{"formula": "Ti2Ta2NbRu5", "sg": "P4/mmm, no. 123", "case": "(101) face, 12.0 Å thin film", "xc": "PBEsol", "computed band gap [eV]": 0.00}
{"formula": "MgAsTe2Br", "sg": "C2/m, no. 12", "xc": "evGW0@r2SCAN", "computed band gap [eV]": 1.64}
{"formula": "rock-salt InSe", "sg": "Fm-3m", "case": "(001) surface, 8.7 Å film", "xc": "HSE12s", "computed band gap [eV]": 0.00, "observed": "bulk InSe (γ): band gap = 1.25 eV (direct, bulk)"}
{"formula": "Cu3Au-type SnNi3", "xc": "OFR2", "computed band gap [eV]": 0.00, "observed": "SnNi3 (P63/mmc): band gap = 0 eV (metallic, no gap)"}
{"formula": "BeZn3SeTe3", "sg": "Cm, no. 8", "case": "(010) face, 10.3 Å thin film", "xc": "HISS", "computed band gap [eV]": 3.07}
{"formula": "Sc5In2Al", "sg": "I4/mmm, no. 139", "case": "(100) face, 8.9 Å thin film", "xc": "HSE06", "computed band gap [eV]": 0.00}
{"formula": "rutile tungsten dioxide", "xc": "vdW-DF-cx", "computed band gap [eV]": 0.00}
{"formula": "YScN2", "sg": "I41/amd, no. 141", "case": "(110) face, 6.6 Å thin film", "xc": "AM05", "computed band gap [eV]": 1.00}